{"formula": "GaS", "sg": "R-3m", "case": "-1% uniaxial strain along [0001]", "xc": "PET-OMat-S+D3(BJ) (machine-learned potential)", "lattice thermal conductivity at 300 K, averaged over x, y and z [W/m-K]": 19.03, "lattice thermal conductivity perpendicular to the c axis at 300 K [W/m-K]": 26.73, "c-axis lattice thermal conductivity at 300 K [W/m-K]": 3.636, "directionally averaged lattice thermal conductivity at 300 K without isotope scattering [W/m-K]": 19.88, "expt.": "unstrained GaS (P63/mmc): thermal conductivity = 10 W/(m K) (single crystal, in the basal plane, 295 K, steady-state heat flow)"}
{"formula": "FeSeS", "sg": "No. 31", "case": "sheared by +1.5% between the [010] and [001] axes", "xc": "PET-OMat-S (machine-learned potential)", "lattice thermal conductivity at 300 K, averaged over x, y and z [W/m-K]": 23.67, "directionally averaged lattice thermal conductivity at 300 K without isotope scattering [W/m-K]": 26.23}
{"formula": "AlScN2", "sg": "No. 115", "xc": "PET-OMat-S (machine-learned potential)", "lattice thermal conductivity at 300 K, averaged over x, y and z [W/m-K]": 87.17, "lattice thermal conductivity perpendicular to the c axis at 300 K [W/m-K]": 99.29, "c-axis lattice thermal conductivity at 300 K [W/m-K]": 62.94, "directionally averaged lattice thermal conductivity at 300 K without isotope scattering [W/m-K]": 87.24}
{"formula": "Li4ZnN2", "sg": "No. 166", "xc": "r2SCAN meta-GGA", "lattice thermal conductivity at 300 K, averaged over x, y and z [W/m-K]": 6.672, "lattice thermal conductivity perpendicular to the c axis at 300 K [W/m-K]": 5.703, "c-axis lattice thermal conductivity at 300 K [W/m-K]": 8.610, "directionally averaged lattice thermal conductivity at 300 K without isotope scattering [W/m-K]": 6.852}